Compound & Symmetry & Case & experiment & Functional & Remark & Result \\
\hline
ilmenite-type lithium niobate(0001) slab & R-3, #148 & 9.4 Å film & - & DFT (PBEsol) & - & ionisation energy 6.78 eV \\
AlNi & R-3m & - & - & DFT (PBE) & - & density of states within about 0.4 eV of the Fermi energy 0.439 states/eV per atom; polarization-averaged intraband plasma energy 7.109 eV; ab-plane unscreened plasma frequency 7.078 eV; c-axis Drude plasma frequency 7.170 eV; direction-averaged ρλ 7.381 10⁻¹⁶ Ω m²; ab-plane ρ × λ 7.436 10⁻¹⁶ Ω m² \\
Ge5Si3 & P-43m, #215 & - & - & PET-MAD-S 1.6 (machine-learned potential) & - & cell volume per atom 21.8 A^3/atom \\
rock-salt barium oxide & - & fluorine atom occupying an oxygen lattice site (FO), 1 in 16 & - & DFT (r2SCAN) & doubtful: the moment doesn't fit the electron count, so bands are partly filled on this k-mesh & total spin magnetic moment of the cell 0.759 μB; maximum local spin moment 0.009 μB \\
barium iron sulfide BaFe2S4 & I4/m, #87 & (100)-oriented surface, 10.9 Å film & - & DFT (LDA) & doubtful & mean nearest-neighbor separation 2.227 Å; slab thickness between the outermost nuclei 10.25 Å; minimum interatomic distance 2.071 Å \\
C2Ge3S2 & P3, #143 & neutral sulfur monovacancy (VS) (3-fold site), 28-atom cell, from the pure elements & - & SevenNet-0 (machine-learned potential) & doubtful: the cells may differ in a second way, such as a distortion that only some of them made, so their differences needn't come from the stated change & ΔEf 0.24 eV \\
Ge2Sc2Te5 & P-3m1, #164 & - & - & rev-vdW-DF2 & - & formation energy -0.69 eV atom⁻¹ \\
Ge3Si5 & Amm2 & neutral Cu interstitial, under +1% of biaxial strain in the (100) plane ({110} on the underlying cubic axes), 32-atom cell & - & DFT (LDA) & - & calculated energy gap between occupied and unoccupied states 0.000 eV \\
Al2AsInP2 & P3m1, #156 & tin atom occupying an indium lattice site (SnIn), 1 in 4 & - & DFT (PBEsol) & - & calculated widest band gap in the vicinity of the Fermi level 1.145 eV; calculated energy gap between occupied and unoccupied states 0.000 eV \\
monoclinic gallium oxide(110) slab & - & 12.0 Å film & - & DFT (PBE) & doubtful: the cells may differ in a second way, such as a distortion that only some of them made, so their differences needn't come from the stated change & surface energy σ 1.33 J/m² \\
indium gallium aluminum nitride InGaAlN3 & P3m1, #156 & (11-20)-oriented surface, 6.5 Å film & - & HSE06@PBE & - & conduction band minimum below the vacuum level 4.07 eV \\
sodium gallium selenide NaGaSe2 & I4/mcm, #140 & neutral selenium monovacancy (VSe), 32-atom cell, from the pure elements & - & rSCAN & doubtful: it includes the strain energy of another functional's geometry & ΔEf 2.82 eV \\
Ni-Ag compound NiAg & Pm-3m, #221 & - & - & DFT (PBE) & doubtful & density of states within about 0.2 eV of the Fermi energy 1.212 states/eV per atom; degree of spin polarisation around EF -62.40 % \\
MoS5TeW2 & Cm, #8 & - & - & PBE+D3(BJ) & - & unit cell dimension a 12.68 Å; b-axis lattice constant 3.215 Å; lattice parameter c 9.755 Å; ρ_calc 7.440 g/cc; mean nearest-neighbor separation 2.434 Å; conventional-cell β 122.5 degrees \\
Ga2Al2PN3 & Fmm2 & - & - & DFT (PBE) & - & formation energy -0.65 eV atom⁻¹ \\
indium scandium zinc oxide InScZnO4 & R3m, #160 & (11-20)-oriented surface, 5.1 Å film & - & DFT (PBE) & - & conduction band minimum below the vacuum level 3.29 eV \\
magnesium cadmium zinc oxide Mg2CdZn3O6 & P3m1, #156 & gallium atom occupying a cadmium lattice site (GaCd), 1 in 4 & - & DFT (PBE) & - & calculated widest band gap in the vicinity of the Fermi level 1.131 eV; calculated energy gap between occupied and unoccupied states 0.000 eV \\
Pd-Ni compound PdNi2 & C2/c, #15 & (001)-oriented surface, 4.2 Å film & - & DFT (PBEsol) & - & mean nearest-neighbor separation 2.458 Å; slab thickness between the outermost nuclei 2.260 Å; minimum interatomic distance 2.407 Å \\
Be2MgNP & C2/m, #12 & - & - & DFT (PBEsol) & doubtful: the gap is so narrow that the bands may be inverted & hole eff. mass (directional harmonic avg.) 0.448 m₀ \\
alpha-iron & - & platinum substitutional (PtFe), 1 in 32 & - & DFT (PBE) & - & density of states within about 0.4 eV of the Fermi energy 0.910 states/eV per atom; degree of spin polarisation around EF 21.77 %; total spin magnetic moment of the cell 71.34 μB; maximum local spin moment 2.392 μB \\
hafnium zirconium carbide HfZrC2 & R-3m, #166 & fluorine atom occupying a carbon lattice site (FC), 12.5% F & - & revPBE & - & density of states within about 0.4 eV of the Fermi energy 0.247 states/eV per atom \\
Al5As5GaSb & Pm, #6 & - & - & SevenNet-l3i5 (machine-learned potential) & - & aggregate compressional wave velocity VP 5.039 km s⁻¹; S-wave velocity of the polycrystalline material 2.727 km s⁻¹; Debye temperature from elastic constants 310.6 K \\
indium monotelluride & P-6m2, #187 & freestanding sheet, 2 layers & InTe (P63/mmc): band gap = 1.8 eV (film, 2 layers, scanning tunnelling spectroscopy) & DFT (LDA) & - & calculated minimum direct energy gap 1.048 eV \\
hafnium titanium carbide Hf3TiC4 & R-3m, #166 & neutral hafnium monovacancy (VHf) (site 1 of 2), 32-atom cell & - & DFT (PBE) & - & density of states within about 0.4 eV of the Fermi energy 0.282 states/eV per atom \\